[PET-OMat-S (machine-learned potential)] CaMgSb (I4/mmm): atomic volume = 27.0 Å3/atom
[r2SCAN] Co₄Ni₃Pt₂Cu (Cm): average DOS within approximately ±0.4 eV of the Fermi level = 0.911 states/eV per atom, spin polarization P close to the Fermi level = -65.91 %, maximum atom-resolved spin moment = 2.085 Bohr magnetons, excess enthalpy over a mechanical mixture of Cm Co₄Ni₅Cu and Cm Co₄Pt₅Cu = -23.86 meV atom⁻¹
[MS-B86bl] In₅N₄P (Cm), sulfur substituting for nitrogen (site 4 of 4), 1 in 12: average DOS within approximately ±0.4 eV of the Fermi level = 0.094 states/eV per atom
[HSE06] CaAl2O4 (P21/m), Zn substituting for Ca, 1 in 4 (remark: doubtful: it includes the strain energy of another functional's geometry): energy of substitution = 4.37 eV
[PET-OMat-S+D3(BJ) (machine-learned potential)] BiScTe₃ (R3m), nanosheet, 2 layers: cleaving energy = 0.58 J/m^2
[PBEsol] BaAg (Pnma): atomic volume = 34.1 Å3/atom [measured: volume 35.86 Å³/atom (diffraction)]
[HSE06] GaBP₂ (Pm), neutral lithium interstitial, 24-atom cell, from the pure elements (remark: doubtful: it includes the strain energy of another functional's geometry): formation energy E_f = 1.13 eV
[r2SCAN] ordered GaP₀.₆Sb₀.₄(010) surface (Imm2), 10.1 Å film: computed bandgap = 0.76 eV
[PBEsol] BeZn₂STe₂(10-10) surface (P6₃mc), 3.5 Å film: computed bandgap = 2.01 eV
[r2SCAN] MoRu₇(11-20) surface (P-6m2), 6.8 Å film: computed bandgap = 0.00 eV
[mBEEF] ZrSn₂SSe₅ (Cm): computed bandgap = 0.71 eV
[r2SCAN] Ti2Co3Al2 (R3m), (11-20) surface, 6.9 Å film (remark: doubtful): mean NN distance = 2.358 Å, slab thickness d between the centres of the outermost atoms = 6.079 Å, separation of the closest pair of atoms = 2.214 Å
[HSE06] SrCaZnP₂(010) surface (Cmc2₁), 8.0 Å film: computed direct gap E_g,dir = 1.121 eV
[PET-OMat-S (machine-learned potential)] Co₂PtNi₃ (R-3m): softest optical mode frequency at q = 0 (negative if unstable) = 90.80 cm⁻¹
[MS1] FeCoGaSi (F-43m), neutral gallium-on-iron antisite defect, 32-atom cell (remark: doubtful): average DOS within approximately ±0.4 eV of the Fermi level = 0.388 states/eV per atom, spin polarization P close to the Fermi level = 50.15 %, total spin magnetic moment of the cell = 4.617 Bohr magnetons, maximum atom-resolved spin moment = 1.085 Bohr magnetons
[HSE06] SrI2 (Pbca), (010) surface, 15.2 Å film: surface energy γ = 0.17 J/m^2
[r2SCAN] CsRbK₂Lu₄P₄O₂ (Amm2): atomic volume = 25.5 Å3/atom
[r²SCAN+rVV10] Zr₃MnAl₃Si₂(10-10) surface (P-62m), 22.7 Å film: electron work function = 3.69 eV
[HSE06] SrB₂C₂(100) surface (P4/mbm), 10.8 Å film: computed bandgap = 0.76 eV
[AM05] KAu (potassium auride) (Pm-3m): computed bandgap = 0.00 eV
[r2SCAN] Zr₄C₂TeSe (P-6m2): formation energy per atom = -1.25 eV/atom
[PBEsol] Ca₃Mg₄Ge₄ (C2/m), neutral vacancy on the calcium sublattice (13-fold site), 33-atom cell, from the pure elements: formation energy E_f = 2.06 eV
[PBEsol] RbInAs (C2/m), lead substituting for indium, 1 in 12 (remark: doubtful): energy of substitution = 0.77 eV
[mBEEF] YTlGeBr₆(11-20) surface (P312), 3.6 Å film (remark: doubtful: the cell's symmetry or starting geometry may have kept it from a lower structure): electron affinity χ = 4.02 eV